First-principles data

compound  space group  experiment  method  formation energy per atom [eV per atom]
Yb-Pd compound YbPd  No. 221  formation enthalpy = -132 kJ/mol, or -0.684 eV/atom (Knudsen effusion mass loss and mass spectrometry)  r²SCAN  -0.83
thallium radium vanadium sulfide TlRaVS4  No. 11  -  r2SCAN+rVV10  -1.31
titanium niobium silicide Ti3Nb3Si2  No. 155  -  r²SCAN  -0.45
Pd-Au-In compound PdAu2In4  No. 166  -  r²SCAN  -0.35
Ta-V-Pd compound TaVPd4  No. 47  -  r²SCAN  -0.38
Zr-Ti-Ir compound ZrTi4Ir  No. 12  -  r²SCAN  -0.38
Eu8(CN)(CN2)3I9  No. 156  -  r2SCAN+rVV10  -1.38
Y-Ga compound Y3Ga5  No. 63  -  r²SCAN  -0.73